SnSiGe2 (Pm) by DFT (LDA) -> enthalpy of formation 0.07 eV/atom
GeSiO4 (Cmmm) by PBE+D3(BJ) (remark: doubtful: it includes the strain energy of another functional's geometry) -> enthalpy of formation -2.19 eV/atom
InTe (R3m) by PET-OMAD-S (machine-learned potential) (remark: doubtful: it includes the strain energy of another functional's geometry) -> enthalpy of formation -0.28 eV/atom [lab value: InTe (I4/mcm): formation enthalpy = -17.2 kcal/mol (298 K)]
SnSi3O8 (P2) by DFT-PBEsol -> enthalpy of formation -2.44 eV/atom
ilmenite TiCdO3 (R-3) by MACE-MPA-0 (machine-learned potential) -> enthalpy of formation -2.42 eV/atom [lab value: formation enthalpy = -1231 kJ/mol (298 K, Barin's thermochemical tables)]
SrBaNaO6Cl (F-43m) by PBE+D3(BJ) -> enthalpy of formation -1.56 eV/atom
BaSeS (Cc) by DFT-PBEsol -> enthalpy of formation -1.42 eV/atom
FeCo2 (P-3m1) by DFT-PBE (remark: doubtful: it includes the strain energy of another functional's geometry) -> enthalpy of formation 0.06 eV/atom
Ga2TeSe (P63mc) by PET-MAD-S 1.6+D3(BJ) (machine-learned potential) -> enthalpy of formation -0.54 eV/atom
CdHg2Te3 (Imm2) by SevenNet-0 (machine-learned potential) -> enthalpy of formation -0.28 eV/atom
Sn4SiC4Ge (I-4) by PET-OMat-S+D3(BJ) (machine-learned potential) -> enthalpy of formation 0.56 eV/atom
AlGaN2 (P3m1) by SevenNet-l3i5 (machine-learned potential) -> enthalpy of formation -0.98 eV/atom
Al6PN2As3 (P31m) by DFT-PBE -> enthalpy of formation -0.55 eV/atom
Os8ScLu3 (P3m1) by DFT-r2SCAN -> enthalpy of formation -0.43 eV/atom
SnSb2S2Te2 (R3m) by rev-vdW-DF2 -> enthalpy of formation -0.28 eV/atom
Ge2TeSe, 2D sheet by DFT (LDA) -> enthalpy of formation 0.00 eV/atom